Compound & Symmetry & Case & Method & Calculated direct band gap [eV] & experiment \\
\hline
AgBrGaN (112̄0) surface & R3m & film thickness 10.0 Å & hybrid DFT (HSE06) & 1.580 & - \\
α-cristobalite SiO2 & P41212 & (100) surface, 5.0 Å film & hybrid DFT (HSE06) & 7.567 & bulk SiO2 (P42/mnm): optical gap 8.75 eV (single crystal, 290 K, optical absorption threshold) \\